First-principles data

When triclinic Al2Si2O9H4 (P1) is calculated with r2SCAN+rVV10, the me* is 0.49 mₑ. When monoclinic CoGeOS (P21/m) is calculated with r2SCAN+rVV10, the band-gap shift per unit pressure is -48.7 meV/GPa, the calculated band gap volume deformation potential is 1.05 eV, the calculated direct-gap volume deformation potential aV is 0.25 eV, the logarithmic derivative of the magnetic moment with respect to volume is 0.11 and the bulk modulus under hydrostatic loading is 21.6 GPa. We ran r²SCAN on Ca2PdO3 (Immm) and found that its shear modulus μ is 66.3 GPa, its E is 169 GPa, its Poisson's ratio is 0.27, its mass per unit volume is 4.95 g/cm³, its bulk modulus under hydrostatic loading is 116 GPa and its universal anisotropy factor AU is 2.6. When Rb3Tb2YO6 (C2/m) is calculated with r²SCAN, the energy separation ΔE to the next valence band is 0.00 eV. When hexagonal VFrI3 (P63/mmc) is calculated with r2SCAN+U+rVV10, the DOS effective mass md* of the conduction band is 3.3 mₑ, the effective density of states in the conduction band at 300 K is 1.5e+20 cm⁻³, the energy separation to the next conduction band of the same spin is 0.00 eV, the mh* is 4.8 mₑ, the hole DOS mass mdh is 7.1 mₑ and the effective density of states in the valence band at 300 K is 4.8e+20 cm⁻³. When hexagonal Cu3P (P63cm) is calculated with r²SCAN, the imaginary part of the interband dielectric function at 3 eV is 17 and the imaginary part of the interband dielectric function at 5 eV is 7.8. When tetragonal Ba8P4OF2 (I4/mmm) is calculated with r2SCAN+rVV10, the V/N is 29.9 Å^3/atom. We ran r2SCAN+U on orthorhombic CrK3BrF6 (Pbam) and found that its per-atom electron population of the occupied F(2p) states is 5.6 and its VBM-referenced center of mass of the occupied F 2p partial DOS is -2.99 eV. When rhombohedral CdTl3Na3Cl8 (R-3m) is calculated with HSE06, the calculated bandgap energy is 3.83 eV. We ran r2SCAN+rVV10 on Ta3S2 (I4/mmm) and found that its calculated bandgap energy is 0.00 eV. When TaNb (Pm-3m) is calculated with r²SCAN (remark: metallic, and in good metals electrons carry most of the heat), the electronic part of the thermal conductivity at 300 K derived from the electrical resistivity via the W–F law is 45 W/m-K, the bulk modulus divided by modulus of rigidity is 3.81, the longitudinal wave velocity is 4.50 km s⁻¹, the vt is 1.98 km s⁻¹, the Debye-averaged speed of sound is 2.24 km s⁻¹, the Debye temperature is 254 K and the minimum lattice thermal conductivity κ_min is 0.68 W/m-K. In experiments on TaNb (alloy, Im-3m), the Debye temperature is 260 K (calorimetric, low-temperature specific heat). We ran r²SCAN on SrPt4ZnSb (R-3) and found that its DOS at EF is 0.21 per eV per atom. When tetragonal Ni5GeP (P4/mmm) is calculated with r²SCAN, the minimum nickel–phosphorus bond distance d_min is 2.22 Å, the minimum nickel–germanium bond distance d_min is 2.51 Å and the shortest Ni–Ni bond length is 2.51 Å. We ran r2SCAN shifted to the HSE06 gap with spin–orbit coupling on Fr2AgBiI6 (Fm-3m) and found that its refractive index in the long-wavelength limit is 2.57, its optical dielectric constant is 6.60, its real part of the complex refractive index at 589 nm is 4.23, its direct absorption edge (α = 1 μm⁻¹) is 1.87 eV, its calculated optical absorption onset relative to Eg is 0.71 eV and its direct absorption edge (α = 10 μm⁻¹) is 2.03 eV. When orthorhombic Ga6Ag3Mg (Cmc21) is calculated with r²SCAN, the magnesium electric field gradient (Vzz) is 0.93 ×10²¹ V/m², the EFG asymmetry parameter η at the Mg site is 0.95, the modulus of the magnesium nuclear quadrupole coupling e²Qq/h is 4.50 MHz and the maximum magnesium nuclear quadrupole resonance (NQR) frequency is 1.20 MHz. We ran r²SCAN on tetragonal ZnPdHf2 (P4/mmm) and found that its mean Bader atomic volume of hafnium is 15.4 Å³, its mean Bader atomic volume of palladium is 22.1 Å³ and its mean Bader atomic volume of zinc is 18.6 Å³.